Computed values

According to HSE, CsGdSiS4 [P2_12_12_1, orthorhombic] has a calculated lowest direct bandgap of 3.96 eV and a calculated E_g (with SOC) of 3.72 eV.
According to r²SCAN, SrMg9Al3 [C2/m, monoclinic] has a calculated energy gap of 0.00 eV.
According to r2SCAN+rVV10, the (112) surface of Sb3Te [Cmcm] has an E_vac − E_F of 4.42 eV.
At the r²SCAN level, a (001) slab of sodium tetrachlorogallate [P2_12_12_1, orthorhombic] shows a surface formation energy of 0.06 J/m2.
According to r²SCAN, MgNb2Ru3 [P-3m1] has a bulk modulus K of 221 GPa.
According to r²SCAN, the (10-10) surface of Ba3AgN [P63/mmc] has a surface formation energy of 0.27 J/m2.
At the r²SCAN level, LiPd [P-6m2, hexagonal] shows a G-modulus of 36 GPa and an E-modulus of 94 GPa.
According to r2SCAN+rVV10, Cs2Te3 [Immm, orthorhombic] has an average volume per atom of 43.0 Å^3/atom.
At the r2SCAN+rVV10 level, Bi3SbSe6 [R-3m] shows a density of 7.10 g/cm3, an E_compound − E_competing phases of 4 meV/atom and an atomization energy per atom of 3.06 eV atom⁻¹.
According to r²SCAN, a (10-10) slab of Er6MnBi2 [P-62m, hexagonal] has a surface formation energy of 0.90 J/m2.
At the r2SCAN+rVV10 level, Ga2BiAs [I-42d, tetragonal] shows a net magnetic moment μ of 0.00 μB/atom.
According to r²SCAN, a (211) slab of Ru2FeSi [Fm-3m, cubic] has a surface formation energy of 2.78 J/m2.
At the r²SCAN level, TmPtCuSi2 [I-4m2, tetragonal] shows a formation enthalpy of -0.89 eV atom⁻¹.
According to r²SCAN, Sr2AlGe3 [Pnma, orthorhombic] has a density of 4.53 g/cm3, an E_compound − E_competing phases of 6 meV/atom, an atomization energy per atom of 3.72 eV atom⁻¹ and a density of states at the Fermi level of 0.21 per eV per atom.
At the r²SCAN level, cupric molybdate-III shows an average volume per atom of 11.1 Å^3/atom. Measurements on it find a volume of 11.13 Å³/atom (diffraction).
At the r²SCAN level, Hf2Ni2Pd [I4/mmm, tetragonal] shows a density of 12.38 g/cm3, an E_compound − E_competing phases of 68 meV/atom, an atomization energy per atom of 5.76 eV atom⁻¹ and a density of states at the Fermi level of 0.45 per eV per atom.
At the r²SCAN level, Aurivillius-phase SrBi2Ta2O9 [Cmc21] shows a formation enthalpy of -2.60 eV atom⁻¹.
According to r2SCAN+rVV10, Sm2Te3 [Pnma] has a formation enthalpy of -1.72 eV atom⁻¹.
At the r2SCAN, from the Fermi surface level, GdCu5Al7 [Imm2] shows an average plasma frequency of 4.09 eV.
According to r2SCAN+U+rVV10, Cs4Mn3Cl10 [I4/mmm, tetragonal] has a density of 3.62 g/cm3 and an E_compound − E_competing phases of 2 meV/atom.
At the r²SCAN level, CuSbSe [Pnma, orthorhombic] shows a density of 5.90 g/cm3, an E_compound − E_competing phases of 0 meV/atom, an atomization energy per atom of 3.16 eV atom⁻¹ and a density of states at the Fermi level of 0.02 per eV per atom.
At the r2SCAN+rVV10, averaged at 300 K level, rhombohedral barium titanium oxide shows an avg. m_h* of 2.02 m_0.
According to r²SCAN, triiron silicide [Fm-3m, cubic] has a largest atom-resolved magnetic moment of 2.65 Bohr magnetons, a spontaneous magnetization of 1.72 T, an absolute spin polarisation at the Fermi level of 39 % and an energy change from FM to the most stable non-FM ordering of 78 meV per magnetic atom. Experiment gives it an ordered moment of 2.3 μB (DO3, for Fe, B site, neutron diffraction) and a saturation magnetisation of 1.24 T.
At the r²SCAN level, a (011) slab of RhAlSi [P2_1/m, monoclinic] shows an E_vac − E_F of 4.51 eV.